Relaxed structures from a DFT study of Sc on As's site in As2Se3 (P21/c)

They can include metastable forms and reference structures, such as a clean host or a free molecule. Learned potentials proposed many of the starting structures, and made any amorphous part.

A periodic cell (As23ScSe36), relaxed in r2SCAN+rVV10 with forces of up to 0.12 eV/Å left:
60
Lattice="0 9.9959 0 0.1042 0 12.0943 12.9675 0 0.0064" pbc="T T T"
As 3.717 6.778 0.128
As 8.086 6.751 0.147
As 12.379 6.784 0.086
Se 4.401 8.825 1.166
Se 8.739 8.801 1.185
Se 12.971 8.836 1.164
Se 2.078 2.034 1.467
Se 6.278 2.016 1.477
Se 10.669 1.977 1.451
Se 10.885 5.902 1.806
Se 2.19 5.956 1.836
Se 6.549 5.927 1.858
As 10.311 8.008 2.845
As 1.589 8.088 2.82
As 5.95 8.047 2.851
As 0.509 2.874 3.21
As 4.899 3.045 3.211
As 9.341 3.013 3.212
Se 12.952 0.751 4.204
Se 4.312 0.93 4.209
Se 8.874 0.876 4.368
Se 0.23 7.031 4.555
Se 4.544 7.025 4.566
Se 8.864 7.011 4.555
Se 2.053 3.789 4.846
Se 6.559 3.79 4.837
Se 10.906 3.868 4.772
Sc 11.151 1.61 5.921
As 2.779 1.79 5.917
As 7.143 1.758 5.922
As 1.609 8.291 6.132
As 5.96 8.226 6.172
As 10.252 8.187 6.169
Se 2.234 6.241 7.209
Se 6.587 6.169 7.23
Se 10.998 6.161 7.202
Se 8.65 2.878 7.499
Se 4.21 3.043 7.466
Se 12.735 2.95 7.563
Se 13.025 9.18 7.834
Se 8.76 9.03 7.905
Se 4.456 9.1 7.881
As 8.163 6.906 8.904
As 3.82 6.989 8.876
As 12.505 7.048 8.88
As 2.812 2.047 9.205
As 7.138 1.927 9.259
As 11.468 1.942 9.306
Se 6.59 4.073 10.226
Se 10.793 4.049 10.282
Se 2.303 4.144 10.274
Se 6.78 7.945 10.619
Se 2.45 8.025 10.608
Se 11.066 8.022 10.593
Se 4.407 1.212 10.844
Se 0.156 1.23 10.924
Se 8.622 1.142 10.969
As 5.019 3.247 11.941
As 9.302 3.208 12
As 0.777 3.275 11.984

A periodic cell (As23ScSe36, charge +2), relaxed in r2SCAN+rVV10 with forces of up to 0.10 eV/Å left:
60
Lattice="0 9.9959 0 0.1042 0 12.0943 12.9675 0 0.0064" pbc="T T T"
As 3.786 6.807 0.105
As 8.078 6.781 0.119
As 12.397 6.843 0.087
Se 4.421 8.835 1.193
Se 8.7 8.814 1.197
Se 0.052 8.874 1.206
Se 6.346 2.021 1.478
Se 10.545 2.011 1.451
Se 2.077 2.059 1.505
Se 2.237 5.948 1.806
Se 6.55 5.894 1.809
Se 10.893 5.898 1.765
As 10.279 7.971 2.806
As 1.648 8.055 2.819
As 5.969 7.993 2.854
As 0.803 3.295 3.11
As 9.189 2.892 3.213
As 4.958 3.072 3.202
Se 4.386 0.944 4.203
Se 12.392 1.46 4.184
Se 8.728 0.778 4.379
Se 8.891 6.85 4.496
Se 0.239 7.026 4.53
Se 4.559 6.968 4.57
Se 11.029 3.292 4.849
Se 6.533 3.808 4.899
Se 2.252 3.865 4.908
As 7.057 1.726 5.937
As 2.847 1.776 5.91
As 10.259 8.084 6.049
As 5.967 8.209 6.135
As 1.586 8.28 6.116
Sc 10.855 1.175 6.69
Se 10.958 6.139 7.21
Se 6.703 6.213 7.25
Se 2.165 6.276 7.253
Se 8.649 2.833 7.5
Se 4.213 2.996 7.525
Se 12.709 2.849 7.592
Se 8.792 9.128 7.743
Se 4.47 9.084 7.844
Se 12.925 9.233 7.791
As 3.822 7.002 8.87
As 8.231 7.03 8.927
As 12.461 7.093 8.88
As 7.117 1.88 9.281
As 2.82 1.981 9.255
As 11.463 1.998 9.404
Se 6.584 4.066 10.174
Se 2.255 4.106 10.253
Se 10.791 4.099 10.32
Se 2.49 8.044 10.614
Se 6.778 8.011 10.598
Se 11.057 8.079 10.613
Se 4.433 1.195 10.897
Se 8.639 1.155 10.965
Se 13.041 1.175 11.017
As 5.083 3.261 11.933
As 0.744 3.263 11.956
As 9.209 3.256 11.979

A periodic cell (As23ScSe36, charge -2), relaxed in r2SCAN+rVV10 with forces of up to 0.13 eV/Å left:
60
Lattice="0 9.9959 0 0.1042 0 12.0943 12.9675 0 0.0064" pbc="T T T"
As 7.866 6.709 0.005
As 12.385 6.76 0.057
As 3.773 6.778 0.153
Se 8.634 8.719 1.12
Se 0.034 8.771 1.184
Se 4.34 8.818 1.261
Se 10.619 2.033 1.432
Se 2.008 1.956 1.535
Se 6.327 2.058 1.499
Se 10.856 5.846 1.719
Se 2.215 5.886 1.814
Se 6.399 5.802 1.927
As 10.212 7.942 2.75
As 1.615 7.987 2.838
As 5.93 7.941 2.889
As 9.29 3.209 3.148
As 4.953 3.101 3.233
As 0.432 2.776 3.306
Se 8.799 1.045 4.201
Se 12.835 0.665 4.263
Se 4.444 0.941 4.296
Se 8.811 7.022 4.508
Se 0.3 6.871 4.556
Se 4.561 7.025 4.686
Se 10.835 3.826 4.83
Se 2.043 3.696 4.889
Se 6.56 3.873 4.859
As 2.821 1.705 5.947
As 7.212 1.802 5.914
Sc 10.969 1.462 6.046
As 10.423 8.167 5.958
As 1.658 8.168 6.127
As 5.988 8.304 6.214
Se 2.296 6.157 7.262
Se 10.781 6.173 7.276
Se 6.738 6.273 7.346
Se 9.281 9.688 7.35
Se 12.762 2.833 7.522
Se 4.192 3.017 7.515
Se 8.645 3.085 7.476
Se 0.084 9.065 7.783
Se 4.446 9.088 7.914
As 12.42 6.977 8.845
As 3.881 6.952 8.915
As 8.219 7.046 9.023
As 7.166 2.084 9.219
As 2.813 2.011 9.271
As 11.479 1.951 9.294
Se 2.252 4.1 10.328
Se 10.893 4.083 10.265
Se 6.583 4.193 10.264
Se 2.472 7.99 10.622
Se 6.667 8.04 10.613
Se 11.09 8.031 10.591
Se 0.117 1.148 10.936
Se 4.432 1.209 10.891
Se 8.642 1.218 10.901
As 9.335 3.276 11.948
As 0.736 3.173 12.028
As 5.049 3.251 11.977

A periodic cell (As23ScSe36, charge -1, net moment 1 μB), relaxed in r2SCAN+rVV10:
60
Lattice="0 9.9959 0 0.1042 0 12.0943 12.9675 0 0.0064" pbc="T T T"
As 12.408 6.739 0.061
As 3.773 6.786 0.119
As 8.044 6.781 0.103
Se 0.06 8.773 1.153
Se 4.368 8.839 1.197
Se 8.744 8.815 1.154
Se 1.985 1.978 1.538
Se 6.271 2.035 1.5
Se 10.603 2.003 1.458
Se 2.251 5.903 1.81
Se 6.528 5.937 1.844
Se 10.885 5.861 1.756
As 1.632 8.011 2.823
As 10.314 7.972 2.786
As 5.968 8.058 2.839
As 4.878 3.064 3.227
As 9.287 3.126 3.201
As 0.394 2.788 3.299
Se 4.334 0.945 4.246
Se 12.817 0.686 4.302
Se 8.768 0.98 4.277
Se 0.3 6.91 4.538
Se 8.868 7.039 4.502
Se 4.617 7.047 4.598
Se 1.999 3.731 4.877
Se 10.819 3.765 4.875
Se 6.491 3.851 4.864
As 2.757 1.749 5.943
As 7.152 1.816 5.934
As 10.417 8.194 6.006
Sc 10.953 1.419 6.098
As 1.664 8.196 6.112
As 6.019 8.286 6.189
Se 2.318 6.17 7.215
Se 10.926 6.166 7.212
Se 6.728 6.258 7.269
Se 12.725 2.846 7.531
Se 4.153 3.019 7.515
Se 8.593 3.054 7.5
Se 9.192 9.522 7.517
Se 0.114 9.094 7.791
Se 4.473 9.098 7.885
As 12.495 6.985 8.848
As 3.879 6.974 8.878
As 8.236 6.972 8.963
As 7.127 2.017 9.231
As 2.768 2.016 9.264
As 11.451 1.963 9.303
Se 2.228 4.106 10.326
Se 6.533 4.121 10.262
Se 10.838 4.081 10.292
Se 2.48 7.999 10.594
Se 6.765 7.993 10.602
Se 11.123 8.012 10.581
Se 4.38 1.194 10.887
Se 8.618 1.194 10.917
Se 13.06 1.171 10.95
As 0.716 3.198 12.036
As 4.996 3.235 11.963
As 9.305 3.241 11.982

A periodic cell (As23ScSe36, charge +1, net moment 1 μB), relaxed in r2SCAN+rVV10:
60
Lattice="0 9.9959 0 0.1042 0 12.0943 12.9675 0 0.0064" pbc="T T T"
As 3.794 6.828 0.103
As 8.024 6.764 0.125
As 12.385 6.827 0.074
Se 0.041 8.849 1.21
Se 4.392 8.848 1.224
Se 8.687 8.795 1.197
Se 10.545 2.021 1.427
Se 2.092 2.022 1.507
Se 6.348 2.011 1.492
Se 2.246 5.948 1.796
Se 6.489 5.89 1.84
Se 10.889 5.876 1.754
As 10.259 7.941 2.808
As 1.644 8.04 2.826
As 5.952 7.996 2.877
As 0.803 3.266 3.102
As 9.222 2.972 3.179
As 4.963 3.062 3.212
Se 4.394 0.935 4.232
Se 12.376 1.48 4.167
Se 8.79 0.863 4.367
Se 8.873 6.858 4.506
Se 0.263 6.988 4.536
Se 4.558 7.005 4.613
Se 11.053 3.362 4.816
Se 6.53 3.833 4.885
Se 2.254 3.857 4.9
As 2.841 1.773 5.915
As 7.117 1.758 5.934
As 10.312 8.112 6.021
As 1.593 8.257 6.13
As 5.999 8.231 6.174
Sc 10.744 1.224 6.649
Se 10.891 6.12 7.214
Se 6.665 6.203 7.297
Se 2.2 6.253 7.261
Se 4.188 2.994 7.542
Se 8.633 2.956 7.5
Se 12.731 2.824 7.575
Se 8.978 9.337 7.585
Se 12.944 9.18 7.792
Se 4.476 9.102 7.863
As 3.836 7.01 8.882
As 12.432 7.04 8.851
As 8.188 6.856 8.999
As 7.124 1.921 9.259
As 2.802 1.971 9.268
As 11.486 1.994 9.374
Se 6.577 4.076 10.222
Se 2.246 4.084 10.288
Se 10.824 4.093 10.318
Se 2.476 8.049 10.615
Se 6.754 7.962 10.611
Se 11.046 8.039 10.594
Se 4.426 1.173 10.89
Se 8.647 1.165 10.924
Se 13.04 1.147 11.015
As 0.734 3.224 11.981
As 5.07 3.225 11.952
As 9.226 3.264 11.957

A periodic cell (As23ScSe36), relaxed in r2SCAN+rVV10 with forces of up to 0.20 eV/Å left:
60
Lattice="0 9.9959 0 0.1042 0 12.0943 12.9675 0 0.0064" pbc="T T T"
As 12.479 6.735 0.188
As 3.79 6.752 0.162
As 8.152 6.779 0.172
Se 0.158 8.817 1.176
Se 4.43 8.816 1.194
Se 8.812 8.834 1.201
Se 1.923 2.071 1.414
Se 6.253 2.054 1.455
Se 10.584 2.057 1.466
Se 2.274 5.908 1.875
Se 6.616 5.936 1.871
Se 10.945 5.922 1.902
As 1.682 8.027 2.877
As 6.014 8.05 2.859
As 10.392 8.065 2.867
As 0.557 3.05 3.15
As 9.13 3.068 3.149
As 4.87 3.063 3.225
Se 8.503 0.924 4.098
Se 12.954 0.896 4.081
Se 4.312 0.932 4.204
Se 0.286 6.977 4.592
Se 4.656 7.022 4.616
Se 8.989 7.06 4.601
Se 2.159 3.809 4.816
Se 10.683 3.729 4.866
Se 6.441 3.83 4.922
As 11.368 1.626 5.792
As 7.104 1.734 5.886
As 2.718 1.754 5.886
As 1.669 8.194 6.21
As 10.492 8.178 6.173
As 6.03 8.278 6.206
Se 2.357 6.142 7.24
Se 10.987 6.11 7.271
Se 6.842 6.284 7.262
Se 12.659 2.672 7.487
Se 4.112 2.936 7.528
Se 8.572 2.96 7.553
Se 4.5 9.056 7.925
Se 8.998 9.211 7.873
Se 0.172 8.993 7.967
As 3.912 6.929 8.916
As 12.569 6.857 8.955
As 8.371 7.096 8.958
Sc 10.873 1.749 9.202
As 2.705 1.908 9.24
As 7.042 2.004 9.223
Se 2.055 4.014 10.187
Se 6.507 4.111 10.229
Se 10.762 4.135 10.25
Se 2.51 7.96 10.627
Se 6.871 8.017 10.647
Se 11.177 7.925 10.654
Se 12.779 1.079 10.873
Se 4.342 1.199 10.897
Se 8.697 1.207 10.875
As 0.488 3.124 11.85
As 4.951 3.262 11.941
As 9.308 3.315 11.953

A periodic cell (As23ScSe36, charge +2), relaxed in r2SCAN+rVV10 with forces of up to 0.13 eV/Å left:
60
Lattice="0 9.9959 0 0.1042 0 12.0943 12.9675 0 0.0064" pbc="T T T"
As 0.803 3.535 0.005
As 3.779 6.834 0.136
As 12.436 6.871 0.121
As 8.106 6.745 0.177
Se 0.053 8.957 1.114
Se 8.739 8.802 1.216
Se 4.457 8.86 1.208
Se 6.318 2.039 1.513
Se 2.061 2.105 1.463
Se 10.512 2.016 1.557
Se 2.198 6.03 1.83
Se 10.984 5.955 1.84
Se 6.561 5.887 1.861
As 1.634 8.179 2.796
As 5.994 8.007 2.869
As 10.342 8.045 2.851
As 0.6 3.062 3.218
As 9.05 3.06 3.225
As 4.934 3.096 3.268
Se 0.049 0.883 4.075
Se 8.472 0.889 4.135
Se 4.323 0.969 4.244
Se 0.267 7.104 4.536
Se 8.976 6.936 4.56
Se 4.564 7.024 4.593
Se 10.697 3.726 4.867
Se 2.153 3.868 4.875
Se 6.496 3.817 4.981
As 11.369 1.614 5.729
As 7.079 1.679 5.921
As 2.757 1.81 5.934
As 10.45 8.056 6.114
As 5.985 8.248 6.158
As 1.577 8.358 6.18
Se 2.188 6.316 7.238
Se 11.011 6.055 7.286
Se 6.754 6.254 7.257
Se 12.604 2.545 7.515
Se 8.659 2.811 7.589
Se 4.171 3.008 7.553
Se 8.884 9.13 7.777
Se 4.497 9.117 7.878
Se 12.978 9.127 8.035
Sc 10.739 1.13 8.742
As 3.845 7.025 8.876
As 12.518 6.943 8.961
As 8.28 7.034 8.953
As 7.052 1.914 9.238
As 2.831 2.001 9.312
Se 6.633 4.065 10.215
Se 11.011 3.543 10.308
Se 2.291 4.163 10.25
Se 6.807 7.951 10.64
Se 11.057 8.024 10.613
Se 2.509 8.072 10.62
Se 8.693 1.012 10.847
Se 4.447 1.225 10.94
Se 12.449 1.802 10.976
As 9.225 3.08 12.021
As 5.086 3.296 11.97

A periodic cell (As23ScSe36, charge -2), relaxed in r2SCAN+rVV10 with forces of up to 0.10 eV/Å left:
60
Lattice="0 9.9959 0 0.1042 0 12.0943 12.9675 0 0.0064" pbc="T T T"
As 8.007 6.745 0.161
As 12.382 6.72 0.18
As 3.797 6.756 0.181
Se 0.134 8.778 1.178
Se 8.7 8.812 1.184
Se 4.372 8.809 1.258
Se 1.929 1.972 1.354
Se 10.582 2.047 1.454
Se 6.308 2.051 1.45
Se 2.268 5.875 1.873
Se 10.862 5.937 1.918
Se 6.499 5.872 1.971
As 1.66 7.986 2.883
As 5.966 8.01 2.92
As 10.284 8.094 2.862
As 0.619 2.99 3.1
As 9.165 3.109 3.138
As 4.946 3.057 3.227
Se 12.963 0.893 4.094
Se 8.593 0.965 4.151
Se 4.473 0.896 4.318
Se 0.275 6.931 4.602
Se 4.601 7.07 4.694
Se 8.921 7.232 4.685
Se 2.212 3.753 4.782
Se 10.757 3.855 4.78
Se 6.511 3.87 4.87
As 11.38 1.754 5.78
As 2.787 1.71 5.882
As 7.192 1.766 5.926
As 1.668 8.156 6.209
As 10.514 8.408 6.2
As 5.996 8.344 6.261
Se 10.885 6.239 7.245
Se 2.356 6.112 7.256
Se 6.691 6.254 7.367
Se 12.709 2.759 7.462
Se 4.122 2.942 7.532
Se 8.592 3.151 7.547
Se 9.259 9.606 7.82
Se 0.19 8.981 7.968
Se 4.449 9.062 7.968
As 12.474 6.847 8.933
As 3.909 6.897 8.943
Sc 10.818 1.684 8.986
As 8.222 6.819 9.039
As 7.076 2.187 9.221
As 2.733 1.903 9.253
Se 2.052 3.982 10.215
Se 10.861 4.075 10.227
Se 6.541 4.254 10.313
Se 11.09 7.901 10.649
Se 2.479 7.923 10.652
Se 6.778 7.943 10.659
Se 12.723 1.018 10.779
Se 8.713 1.271 10.822
Se 4.384 1.175 10.88
As 0.429 3.032 11.808
As 9.372 3.356 11.924
As 4.974 3.225 11.974

A periodic cell (As23ScSe36, charge -1, atomic moments summing to 0.6 μB), relaxed in r2SCAN+rVV10 with forces of up to 0.11 eV/Å left:
60
Lattice="0 9.9959 0 0.1042 0 12.0943 12.9675 0 0.0064" pbc="T T T"
As 12.426 6.706 0.178
As 3.807 6.753 0.172
As 8.072 6.771 0.181
Se 0.16 8.77 1.174
Se 4.391 8.818 1.226
Se 8.766 8.835 1.185
Se 1.933 2.005 1.378
Se 6.253 2.056 1.462
Se 10.576 2.054 1.462
Se 2.295 5.882 1.876
Se 6.569 5.946 1.942
Se 10.891 5.941 1.915
As 1.687 7.993 2.883
As 5.995 8.077 2.891
As 10.339 8.093 2.871
As 0.584 3.01 3.114
As 9.16 3.103 3.144
As 4.872 3.058 3.233
Se 12.959 0.897 4.102
Se 8.56 0.974 4.142
Se 4.336 0.921 4.217
Se 0.295 6.94 4.595
Se 4.642 7.086 4.657
Se 8.95 7.184 4.655
Se 2.155 3.795 4.805
Se 10.739 3.821 4.816
Se 6.441 3.85 4.908
As 11.382 1.727 5.799
As 2.737 1.75 5.881
As 7.16 1.776 5.924
As 1.676 8.17 6.206
As 10.507 8.352 6.193
As 6.034 8.313 6.258
Se 2.376 6.125 7.242
Se 10.911 6.214 7.254
Se 6.763 6.273 7.327
Se 12.688 2.752 7.485
Se 4.119 2.937 7.523
Se 8.551 3.104 7.571
Se 9.205 9.485 7.859
Se 0.204 8.991 7.968
Se 4.482 9.063 7.963
As 3.918 6.915 8.929
As 12.512 6.855 8.931
Sc 10.822 1.683 9.043
As 8.271 6.94 9.034
As 2.715 1.894 9.233
As 7.05 2.076 9.224
Se 2.065 3.978 10.208
Se 10.806 4.079 10.221
Se 6.469 4.147 10.283
Se 2.497 7.925 10.641
Se 11.141 7.909 10.655
Se 6.785 7.959 10.677
Se 12.737 1.051 10.803
Se 8.704 1.235 10.844
Se 4.347 1.171 10.889
As 0.458 3.065 11.828
As 9.343 3.337 11.928
As 4.917 3.229 11.961

A periodic cell (As23ScSe36, charge +1, atomic moments summing to 0.7 μB), relaxed in r2SCAN+rVV10 with forces of up to 0.20 eV/Å left:
60
Lattice="0 9.9959 0 0.1042 0 12.0943 12.9675 0 0.0064" pbc="T T T"
As 12.487 6.732 0.177
As 3.796 6.762 0.157
As 8.155 6.791 0.168
Se 0.132 8.826 1.154
Se 4.438 8.823 1.197
Se 8.816 8.833 1.216
Se 1.876 2.026 1.397
Se 10.594 2.046 1.47
Se 6.262 2.063 1.477
Se 2.265 5.928 1.86
Se 6.623 5.933 1.862
Se 10.946 5.915 1.882
As 6.018 8.041 2.859
As 1.693 8.054 2.852
As 10.408 8.05 2.865
As 0.529 3.02 3.157
As 9.165 3.036 3.193
As 4.893 3.076 3.243
Se 8.535 0.896 4.128
Se 12.949 0.862 4.103
Se 4.325 0.941 4.21
Se 0.304 6.987 4.566
Se 4.66 7.012 4.617
Se 9.007 7.035 4.602
Se 2.123 3.799 4.819
Se 10.712 3.706 4.927
Se 6.489 3.833 4.92
As 11.37 1.573 5.811
As 7.106 1.723 5.892
As 2.739 1.755 5.889
As 1.706 8.18 6.186
As 10.506 8.166 6.165
As 6.036 8.273 6.198
Se 2.355 6.132 7.241
Se 11.006 6.116 7.287
Se 6.863 6.297 7.272
Se 4.136 2.964 7.519
Se 12.64 2.63 7.55
Se 8.542 2.987 7.569
Se 0.196 9.018 7.924
Se 4.503 9.051 7.915
Se 9.005 9.233 7.855
As 3.916 6.931 8.913
As 12.592 6.905 8.945
As 8.381 7.129 8.966
Sc 10.651 1.8 9.179
As 2.764 1.889 9.222
As 6.995 2.027 9.245
Se 2.038 3.978 10.186
Se 6.488 4.135 10.254
Se 10.714 4.152 10.27
Se 2.516 7.966 10.623
Se 6.873 8.039 10.648
Se 12.791 1.084 10.665
Se 11.184 7.947 10.654
Se 4.38 1.205 10.901
Se 8.636 1.208 10.918
As 0.475 3.094 11.837
As 4.951 3.268 11.972
As 9.285 3.322 11.987

A periodic cell (As23ScSe36, charge +1, atomic moments summing to 0.7 μB), relaxed in r2SCAN+rVV10 with forces of up to 0.13 eV/Å left:
60
Lattice="0 9.9959 0 0.1042 0 12.0943 12.9675 0 0.0064" pbc="T T T"
As 3.764 6.765 0.149
As 8.146 6.795 0.163
As 12.455 6.773 0.154
Se 4.424 8.807 1.209
Se 8.789 8.832 1.23
Se 0.086 8.853 1.168
Se 1.866 2.024 1.401
Se 6.281 2.03 1.481
Se 10.609 2.04 1.477
Se 6.598 5.927 1.845
Se 2.212 5.952 1.846
Se 10.934 5.921 1.866
As 6.006 8.027 2.867
As 10.384 8.04 2.873
As 1.659 8.075 2.852
As 0.536 3.036 3.165
As 4.907 3.047 3.244
As 9.172 3.021 3.205
Se 8.54 0.876 4.132
Se 12.969 0.884 4.131
Se 4.354 0.918 4.237
Se 0.272 7.006 4.566
Se 4.633 7.005 4.619
Se 8.982 7.021 4.606
Se 2.161 3.806 4.803
Se 10.702 3.724 4.936
Se 6.512 3.817 4.903
As 11.371 1.595 5.825
As 7.121 1.714 5.898
As 2.766 1.775 5.896
As 1.679 8.207 6.177
As 10.466 8.188 6.158
As 6.013 8.263 6.197
Se 11.002 6.149 7.286
Se 2.304 6.159 7.251
Se 6.821 6.277 7.271
Se 12.657 2.683 7.538
Se 4.159 2.984 7.523
Se 8.552 2.997 7.571
Se 0.175 9.059 7.917
Se 4.478 9.067 7.905
Se 8.972 9.217 7.851
As 3.88 6.953 8.91
As 12.569 6.956 8.949
As 8.356 7.117 8.949
As 2.797 1.92 9.239
Sc 10.705 1.909 9.205
As 7.009 2.034 9.251
Se 2.062 3.989 10.23
Se 6.503 4.138 10.275
Se 10.719 4.221 10.313
Se 2.493 7.992 10.626
Se 6.867 8.037 10.648
Se 11.145 8.001 10.646
Se 12.812 1.116 10.67
Se 4.402 1.184 10.906
Se 8.666 1.212 10.906
As 0.465 3.124 11.861
As 4.967 3.247 11.983
As 9.295 3.312 12.005

A periodic cell (As23ScSe36), relaxed in r2SCAN+rVV10 with forces of up to 0.14 eV/Å left:
60
Lattice="0 9.9959 0 0.1042 0 12.0943 12.9675 0 0.0064" pbc="T T T"
As 3.775 6.74 0.14
As 8.151 6.772 0.15
As 12.456 6.765 0.147
Se 0.141 8.831 1.162
Se 4.435 8.792 1.182
Se 8.801 8.827 1.184
Se 1.862 2.035 1.419
Se 6.226 2.008 1.473
Se 10.555 2.04 1.486
Se 2.237 5.927 1.848
Se 6.62 5.926 1.852
Se 10.943 5.937 1.875
As 1.667 8.045 2.863
As 6.014 8.034 2.853
As 10.378 8.063 2.858
As 0.527 3.05 3.161
As 4.831 3.025 3.234
As 9.097 3.05 3.17
Se 8.484 0.903 4.124
Se 12.926 0.914 4.135
Se 4.285 0.901 4.239
Se 0.267 6.999 4.574
Se 4.64 7.01 4.596
Se 8.973 7.045 4.582
Se 2.153 3.814 4.803
Se 6.406 3.815 4.911
Se 10.638 3.757 4.875
As 11.33 1.665 5.826
As 7.07 1.728 5.894
As 2.699 1.773 5.905
As 1.662 8.211 6.188
As 10.44 8.2 6.163
As 6.024 8.251 6.188
Se 10.991 6.139 7.249
Se 2.342 6.157 7.223
Se 6.801 6.244 7.244
Se 12.649 2.751 7.481
Se 4.09 2.953 7.551
Se 8.523 2.976 7.561
Se 0.173 9.04 7.935
Se 4.504 9.064 7.903
Se 8.934 9.182 7.857
As 3.903 6.941 8.894
As 12.555 6.915 8.931
As 8.341 7.066 8.927
Sc 10.864 1.911 9.23
As 7.005 2.006 9.233
As 2.678 1.925 9.255
Se 2.032 4.015 10.237
Se 6.468 4.098 10.266
Se 10.714 4.23 10.328
Se 2.505 7.966 10.611
Se 6.861 8 10.629
Se 11.154 7.976 10.625
Se 12.729 1.103 10.878
Se 4.308 1.182 10.906
Se 8.697 1.206 10.85
As 0.438 3.14 11.885
As 4.919 3.231 11.975
As 9.268 3.294 11.986

A periodic cell (As23ScSe36), relaxed in r2SCAN+rVV10 with forces of up to 0.17 eV/Å left:
60
Lattice="0 9.9959 0 0.1042 0 12.0943 12.9675 0 0.0064" pbc="T T T"
As 3.758 6.759 0.154
As 8.131 6.771 0.162
As 12.439 6.774 0.163
Se 0.115 8.838 1.183
Se 4.414 8.807 1.204
Se 8.775 8.822 1.207
Se 1.94 2.076 1.415
Se 6.29 2.025 1.465
Se 10.624 2.04 1.48
Se 2.216 5.941 1.859
Se 6.589 5.933 1.861
Se 10.932 5.934 1.891
As 5.993 8.04 2.87
As 1.647 8.058 2.879
As 10.353 8.057 2.877
As 4.908 3.04 3.24
As 9.162 3.042 3.164
As 0.609 3.08 3.164
Se 0.041 0.928 4.102
Se 8.533 0.895 4.111
Se 4.356 0.91 4.233
Se 0.25 7.007 4.592
Se 4.621 7.022 4.621
Se 8.954 7.037 4.604
Se 2.236 3.838 4.806
Se 6.493 3.825 4.91
Se 10.697 3.75 4.876
As 11.399 1.65 5.798
As 7.133 1.729 5.891
As 2.77 1.787 5.897
As 1.633 8.232 6.202
As 10.434 8.192 6.172
As 6.008 8.265 6.208
Se 2.296 6.182 7.247
Se 10.969 6.135 7.27
Se 6.791 6.258 7.262
Se 12.707 2.728 7.467
Se 4.16 2.973 7.539
Se 8.607 2.958 7.553
Se 4.483 9.074 7.919
Se 8.943 9.193 7.875
Se 0.132 9.046 7.957
As 3.871 6.953 8.911
As 8.332 7.076 8.944
As 12.529 6.918 8.953
Sc 10.95 1.841 9.224
As 2.746 1.95 9.248
As 7.084 2.003 9.228
Se 2.091 4.04 10.224
Se 6.549 4.1 10.253
Se 10.796 4.188 10.297
Se 2.486 7.989 10.63
Se 6.849 8.008 10.645
Se 11.127 7.983 10.647
Se 12.848 1.109 10.87
Se 4.365 1.205 10.907
Se 8.76 1.203 10.858
As 0.502 3.16 11.877
As 4.991 3.255 11.967
As 9.346 3.296 11.975

A periodic cell (As23ScSe36, charge -2), relaxed in r2SCAN+rVV10 with forces of up to 0.12 eV/Å left:
60
Lattice="0 9.9959 0 0.1042 0 12.0943 12.9675 0 0.0064" pbc="T T T"
As 8.033 6.814 0.108
As 12.368 6.879 0.147
As 3.708 6.775 0.156
Se 4.373 8.806 1.234
Se 0.058 8.919 1.204
Se 8.663 8.864 1.19
Se 2.048 2.016 1.423
Se 6.421 2.065 1.4
Se 10.595 2.036 1.546
Se 6.52 5.837 1.789
Se 2.133 5.937 1.831
Se 10.853 5.988 1.857
As 10.235 8.091 2.85
As 5.915 7.913 2.876
As 1.583 8.043 2.871
As 4.94 3.186 3.046
As 0.751 2.998 3.204
As 9.082 3.028 3.22
Se 8.461 0.852 4.145
Se 0.112 0.888 4.167
Se 4.764 0.659 4.646
Se 4.509 6.92 4.587
Se 0.218 6.993 4.603
Se 8.867 6.994 4.563
Se 6.426 3.838 4.743
Se 2.468 3.703 4.772
Se 10.748 3.731 4.826
As 6.787 1.571 5.765
As 11.467 1.696 5.856
As 2.957 1.682 5.982
As 1.661 8.191 6.192
As 5.923 8.195 6.161
As 10.21 8.268 6.169
Se 10.899 6.229 7.241
Se 2.264 6.131 7.266
Se 6.544 6.066 7.321
Se 12.834 2.877 7.417
Se 8.869 3.027 7.543
Se 4.218 2.988 7.601
Se 8.609 9.09 7.788
Se 4.43 9.015 7.882
Se 0.159 9.094 7.901
As 3.862 6.891 8.93
As 8.103 6.92 8.904
As 12.455 7.01 8.917
As 7.324 2.12 9.106
Sc 10.968 2.322 9.215
As 2.798 1.983 9.328
Se 6.7 4.188 10.171
Se 2.147 4.093 10.282
Se 10.895 4.446 10.594
Se 2.465 8.003 10.624
Se 6.722 8.002 10.616
Se 11.084 8.096 10.616
Se 8.98 1.244 10.743
Se 12.792 1.205 10.834
Se 4.463 1.27 10.912
As 0.584 3.134 11.934
As 5.179 3.323 11.959
As 9.341 3.284 12.032
